DFT results

compound & space group & system & experiment & method & remark & result \\
\hline
ordered Cd₀.₂Zn₀.₈Se & I-4m2, no. 119 & cell parameters taken from PbZn₄Se₅ & - & optB88-vdW & - & electron effective mass m* 0.07 mₑ \\
Ca₂Ag & I4/mcm, no. 140 & - & - & PET-OMAD-S (machine-learned potential) & - & volume per atom 29.6 A^3/atom \\
p-chloranil (C₆Cl₄O₂) & - & (001)-plane biaxial strain: -0.75% & - & HSE06+D3 & doubtful & hole effective mass (harmonic mean over directions) 2.868 mₑ \\
MoRu5 & Cmmm & - & - & DFT (PBEsol) & - & volume per atom 13.7 A^3/atom \\
ordered Sc₀.₂₅Al₀.₇₅N & R3m, no. 160 & (11-20)-plane biaxial strain: -0.75% & - & DD-r2SCANH & - & computed E_g 4.84 eV \\
Ni3Sn4 & C2/m & +4.5% shear strain between [001] and [010] & - & hybrid DFT (HSE06) & - & N(E) within ~0.2 eV of E_F 0.312 states/eV per atom \\
LaY₂RhPd₂Al₃ & Amm2, no. 38 & cell parameters taken from LaY₂RhPd₂Sn₃ & - & DFT (PBEsol) & - & reflectivity R(λ = 589 nm) 51.94 %; real part of the complex refractive index at 589 nm 2.470; optical extinction coefficient at a wavelength of 589 nm 2.918; real part of the complex refractive index at 193 nm 1.160; optical extinction coefficient at a wavelength of 193 nm 1.710 \\
ordered SrSe₀.₂₅Te₀.₇₅ & Cmmm, no. 65 & uniaxial [100] strain of -1.2% & - & PET-MAD-S 1.6 (machine-learned potential) & - & volume per atom 35.5 A^3/atom \\
Ba₂Li₂HfS₅ & C2/m, no. 12 & - & - & PET-MAD-S 1.6 (machine-learned potential) & without LO-TO splitting & maximum zone-center phonon frequency (no LO-TO splitting) 462 cm-1 \\
Sr₃TiSiO₇ & I4mm, no. 107 & - & - & r2SCAN+rVV10 & - & electron effective mass m* 0.61 mₑ \\
AgSc₄AlSe₈ & P-42m, no. 111 & uniaxial [100] strain of -2.4% & - & DFT (PBEsol) & - & electron effective mass m* 2.75 mₑ \\
Sn₃Bi₆Te₁₁Se & Cm, no. 8 & - & - & DFT-LDA & - & computed lowest direct band-gap energy E_dir 0.522 eV \\
HgGaBr₄ & P-1, no. 2 & - & - & rev-vdW-DF2 & - & electron effective mass m* 0.99 mₑ \\
ZnTiF₆ & Fm-3m, no. 225 & at 4 GPa & - & hybrid DFT (HSE06) & - & volume per atom 14.2 A^3/atom \\
Pd₇In & I4/mmm, no. 139 & at 2.5 GPa & - & DFT (PBEsol) & - & N(E) within ~0.2 eV of E_F 1.256 states/eV per atom \\
Mg₂GaSbN₄ & Pmc2₁, no. 26 & - & - & hybrid DFT (HSE06) & - & computed E_g 2.14 eV \\
MgGeO₃ & P4mm, no. 99 & - & MgGeO3 (R-3): highest zone-centre phonon 719 cm⁻¹ (powder, 293 K, Raman spectroscopy) & SevenNet-l3i5+D3(BJ) (machine-learned potential) & without LO-TO splitting & maximum zone-center phonon frequency (no LO-TO splitting) 758 cm-1 \\
GaBPAs & R3m, no. 160 & - & - & hybrid DFT (HSE06) & - & computed E_g 1.39 eV \\
Sr₂ZrTiO₆ & C2/m, no. 12 & - & - & DFT (PBEsol) & - & lowest zone-centre optic mode frequency (negative when imaginary) 60.81 cm-1 \\
Ni₃Ir₂Si₅ & C2/m, no. 12 & - & - & DFT (PBEsol) & - & N(E) within ~0.2 eV of E_F 0.381 states/eV per atom \\
L21 Co₂MnGa & - & (001)-plane biaxial strain: +1.2% & unstrained Co2MnGa (L21, Fm-3m): ordered moment 3 μB (for Mn) & WC & - & N(E) within ~0.2 eV of E_F 0.569 states/eV per atom; mean Fermi velocity ⟨v_F⟩ 1.903 10⁵ m/s; spin polarization near E_F 74.87 %; maximum site-projected spin moment 2.608 μB \\
CsNbS₂ & P-6m2, no. 187 & - & - & DFT (r2SCAN) & - & computed lowest direct band-gap energy E_dir 1.144 eV \\
Sc3Ga2Al3N8 & Cmm2 & - & - & DFT (r2SCAN) & - & computed lowest direct band-gap energy E_dir 3.088 eV \\
Sc₅PdZn₄ & P4/mmm, no. 123 & - & - & DFT (PBEsol) & - & volume per atom 17.9 A^3/atom \\